[phonons at Γ and the response to a field (r2SCAN+rVV10)] Li2ThSb2 [#164], temperature: 600, carriers: holes, doping: 19: ε_static as supplied to AMSET = 21.2, effective phonon energy for polar optical scattering = 22 meV
[DD-r2SCANH with spin-orbit coupling] Ba2ZnTeO6 [#166]: calculated Eg = 5.1 eV; vs experiment: band gap 3.52 eV (12-layer polytype, powder, UV-visible absorption)